* WPt2Se3Te3 (Cm), at 4 GPa: r2SCAN+rVV10 V/N 22 Å³/atom
* YPt₂Ge₂ (P4/nmm, #129), 9 GPa: CHGNet 0.3.0 (machine-learned potential) V/N 18 Å³/atom
* TaMoCN (P3m1, #156), under biaxial strain of -1% in the (0001) plane: r2SCAN meta-GGA V/N 11 Å³/atom
* LaSc₃Co₄Ge₂Si₂ (I4mm, #107), under biaxial strain of -1% in the (001) plane: SevenNet-0 (machine-learned potential) V/N 17 Å³/atom
* Co₂Al₅ (R3̄m, #166), moments aligned ferromagnetically: DFT (PBEsol) V/N 14 Å³/atom [experiment: Co2Al5 (P63/mmc): volume 13.67 Å³/atom (diffraction)]
* ordered Sn₀.₇₅Si₀.₂₅ (Pmma, #51): r2SCAN meta-GGA V/N 31 Å³/atom
* VMo₃S₇Se (Cm, #8), ε_[001] = -3%, uniaxial: HSE06+D3(BJ) V/N 16 Å³/atom
* Sr₂WTiO₆ (C2/m, #12): HSE06 hybrid DFT V/N 12 Å³/atom